At the PET-OMat-S (machine-learned potential) level, Fe3In in Pm-3m shows a volume of 14 Å³ per atom.
Experimentally, unstrained Ag (Fm-3m) has a volume of 17.06 Å³/atom (diffraction). At the EAM (force field) level, silver (Ag) (+1.5% uniaxial strain along [110]) shows a volume of 17 Å³ per atom.
According to PBEsol, Zr2P in P-62m has a volume of 18 Å³ per atom.
At the MACE-MPA-0 (machine-learned potential) level, CuNi in P-6m2 (at 7.5 GPa) shows a volume of 11 Å³ per atom.
In experiments on Al (Fm-3m), the volume is 16.60 Å³/atom (diffraction). At the PBE level, hcp aluminum (started as hcp) shows a volume of 16 Å³ per atom.
According to r2SCAN, AlInSb2 in P3m1 has a volume of 32 Å³ per atom.
When YN (Fm-3m) is measured, the volume is 14.50 Å³/atom (diffraction). At the PBEsol level, rock-salt YN in Fm-3m shows a volume of 14 Å³ per atom.
According to rev-vdW-DF2, SnGe3Se4 in Pm (+1% uniaxial strain along [100]) has a volume of 25 Å³ per atom.